In the lab, CrPt3 (Pm-3m) shows a saturation moment per atom of 0.545 μB (Cu3Au type, 0 K, ordered state).
Task: estimate the r2SCAN0 result for L12 CrPt3 (space group No. 221) (remark: in its own antiferromagnetic order).
Answer: magnetic moment per atom 0.0 μ_B/atom

In experiments on EuB6 (Pm-3m), the net moment is 1 μB/atom.
Task: estimate the HSEsol result for cubic europium hexaboride (EuB6) (space group No. 221).
Answer: magnetic moment per atom 1.0 μ_B/atom

Q: What does DFT (PBE) give for rhombohedral nickel subsulfide?
A: The magnetic moment per atom is 0.0 μ_B/atom.

In experiments on GdAl2 (Fd-3m), the saturation moment per atom is 2.277 μB (pendulum magnetometer).
Q: What does BLYP give for C15 GdAl2?
A: The magnetic moment per atom is 2.4 μ_B/atom.

Q: What does rev-vdW-DF2 give for D03 Fe3Ga?
A: The magnetic moment per atom is 1.5 μ_B/atom.

Q: What does r2SCAN+rVV10 give for orthorhombic dicalcium ferrite (Ca2Fe2O5) (space group No. 62) (remark: in its own antiferromagnetic order)?
A: The magnetic moment per atom is 0.0 μ_B/atom.

Q: What does r2SCAN+D4 give for tetragonal V5Ge3 (space group No. 140) (remark: in its own antiferromagnetic order)?
A: The magnetic moment per atom is 0.0 μ_B/atom.

Q: What does vdW-DF3-opt2 give for orthorhombic molybdenum diiodide (MoI2) (space group No. 64)?
A: The magnetic moment per atom is 0.0 μ_B/atom.

Q: What does revPBE give for orthorhombic CeNiC2 (space group No. 38) (remark: in its own antiferromagnetic order)?
A: The magnetic moment per atom is 0.0 μ_B/atom.

Task: estimate the B3LYP result for MgCr2O4 (space group Cmcm) (remark: in its own antiferromagnetic order).
Answer: magnetic moment per atom 0.0 μ_B/atom

In the lab, Tb (P63/mmc) shows a saturation moment per atom of 9.34 μB (low-temperature saturation magnetization).
Task: estimate the revPBE result for hcp Tb (space group P63/mmc) (remark: 4f moments left out).
Answer: magnetic moment per atom 0.0 μ_B/atom

Q: What does HSEsol give for Mn3Al2Si3O12 (space group Ia-3d) (remark: in its own antiferromagnetic order)?
A: The magnetic moment per atom is 0.0 μ_B/atom.